formula; symmetry; case; functional; result; experiment
SnAl7; P4/mmm; -; GGA-PBEsol; minimum optical phonon frequency ω_min at the Γ point (imaginary modes negative) 82.83 1/cm; -
CaCdSSe; Pmm2; -; GGA-PBE; "minimum optical phonon frequency ω_min at the Γ point (imaginary modes negative) 50.75 1/cm; one-third of the trace of the high-frequency dielectric tensor 4.980; static refractive index n(0) averaged over directions 2.232"; -
InGa3N3Sb; Pmm2; -; GFN1-xTB (tight binding); minimum optical phonon frequency ω_min at the Γ point (imaginary modes negative) 47.29 1/cm; -
CoNi3GeSi3; Pm; -; MACE-MPA-0 (machine-learned potential); minimum optical phonon frequency ω_min at the Γ point (imaginary modes negative) 134.4 1/cm; -
Mg-Bi compound Mg2Bi; Fm-3m; -; PW91; minimum optical phonon frequency ω_min at the Γ point (imaginary modes negative) 139.7 1/cm; -
Ir-Ni compound IrNi3; Pmm2; -; MACE-MPA-0 (machine-learned potential); minimum optical phonon frequency ω_min at the Γ point (imaginary modes negative) 112.9 1/cm; -
CuAlTe2; P3m1; at 6 GPa; MACE-MPA-0 (machine-learned potential); minimum optical phonon frequency ω_min at the Γ point (imaginary modes negative) 31.12 1/cm; -
CuAu-type InGaP2; -; -; GGA-PBEsol; minimum optical phonon frequency ω_min at the Γ point (imaginary modes negative) 75.54 1/cm; -
In2SeS; -; isolated sheet; LDA; minimum optical phonon frequency ω_min at the Γ point (imaginary modes negative) 39.90 1/cm; -
CaAl2Si2; P-3m1; -; GGA-PBE; minimum optical phonon frequency ω_min at the Γ point (imaginary modes negative) 118.4 1/cm; -
rocksalt CaTe; Fm-3m; -1% uniaxial strain along [001]; r²SCAN; minimum optical phonon frequency ω_min at the Γ point (imaginary modes negative) 157.9 1/cm; -
Sb2SeTe2; -; isolated sheet, -0.5% uniaxial strain along a shortest lattice vector; GGA-PBEsol; minimum optical phonon frequency ω_min at the Γ point (imaginary modes negative) 50.61 1/cm; -
ZrSi5N8; Pm; -; GFN1-xTB (tight binding); minimum optical phonon frequency ω_min at the Γ point (imaginary modes negative) 65.01 1/cm; -
B2NSb; P3m1; -; PET-OMat-S (machine-learned potential); minimum optical phonon frequency ω_min at the Γ point (imaginary modes negative) -124.2 1/cm; -
GaLuO3; R-3; -; GGA-PBEsol; minimum optical phonon frequency ω_min at the Γ point (imaginary modes negative) 120.1 1/cm; -
1T-NbSe2; -; -1% biaxial strain in the (0001) plane; PBE+D3(BJ); minimum optical phonon frequency ω_min at the Γ point (imaginary modes negative) 151.6 1/cm; -
zirconium telluride (ZrTe2); -; isolated sheet, +3% biaxial strain in its plane; PET-OMAD-S (machine-learned potential); minimum optical phonon frequency ω_min at the Γ point (imaginary modes negative) 98.25 1/cm; -
gallium aluminum oxide (GaAlO3); R3m; -; PBE+D3(BJ); "minimum optical phonon frequency ω_min at the Γ point (imaginary modes negative) 105.7 1/cm; one-third of the trace of the high-frequency dielectric tensor 3.798; static refractive index n(0) averaged over directions 1.949"; -
SiGe3; P-4m2; +1.2% biaxial strain in the (001) plane; GGA-PBEsol; minimum optical phonon frequency ω_min at the Γ point (imaginary modes negative) 82.10 1/cm; -
GeBiSbSe4; I-4m2; -; PET-MAD-S 1.6 (machine-learned potential); minimum optical phonon frequency ω_min at the Γ point (imaginary modes negative) -132.4 1/cm; -
strontium silver silicide (SrAg2Si2); I4/mmm; +2% biaxial strain in the (001) plane; r²SCAN; minimum optical phonon frequency ω_min at the Γ point (imaginary modes negative) 74.81 1/cm; -
AuAlO2; P3m1; -; MACE-MPA-0 (machine-learned potential); minimum optical phonon frequency ω_min at the Γ point (imaginary modes negative) -34.53 1/cm; -
Ti-Fe-Pt-Ni compound TiFePt2Ni4; Pmmm; -; PET-OMat-S (machine-learned potential); minimum optical phonon frequency ω_min at the Γ point (imaginary modes negative) 98.89 1/cm; -
V7WCN5; Amm2; -; SevenNet-l3i5 (machine-learned potential); minimum optical phonon frequency ω_min at the Γ point (imaginary modes negative) -102.1 1/cm; -
GaTe; -; sheet, +1% biaxial strain in its plane; PET-MAD-S 1.6 (machine-learned potential); minimum optical phonon frequency ω_min at the Γ point (imaginary modes negative) 44.64 1/cm; -
tetragonal SrHfO3; I4/mcm; -; GGA-PBE; "minimum optical phonon frequency ω_min at the Γ point (imaginary modes negative) -76.61 1/cm; one-third of the trace of the high-frequency dielectric tensor 4.369; static refractive index n(0) averaged over directions 2.090; birefringence Δn (ne − no) 0.030"; -
MoSTe; -; isolated sheet, -1% biaxial strain in its plane; GGA-PBE; minimum optical phonon frequency ω_min at the Γ point (imaginary modes negative) 157.5 1/cm; -
CuAu-ordered GaAlN2; -; +1.5% biaxial strain in the (110) plane; GGA-PBEsol; "minimum optical phonon frequency ω_min at the Γ point (imaginary modes negative) 247.9 1/cm; one-third of the trace of the high-frequency dielectric tensor 5.236; static refractive index n(0) averaged over directions 2.288"; Al0.5Ga0.5N (alloy, P63mc): electronic permittivity 4.4 (film, in the basal plane, infrared ellipsometry)
CuGaSTe; R3m; -; GGA-PBEsol; minimum optical phonon frequency ω_min at the Γ point (imaginary modes negative) 46.85 1/cm; -
ZnCd3Te4; P-43m; -2.4% uniaxial strain along [110]; MACE-MPA-0 (machine-learned potential); minimum optical phonon frequency ω_min at the Γ point (imaginary modes negative) 31.30 1/cm; -
magnesium zinc oxide (MgZnO2); Pmmn; -1% biaxial strain in the (010) plane; GGA-PBEsol; "minimum optical phonon frequency ω_min at the Γ point (imaginary modes negative) 138.1 1/cm; one-third of the trace of the high-frequency dielectric tensor 4.065"; -
mercury manganese telluride (HgMn3Te4); P-3m1; -; PET-OMat-S (machine-learned potential); minimum optical phonon frequency ω_min at the Γ point (imaginary modes negative) 15.07 1/cm; -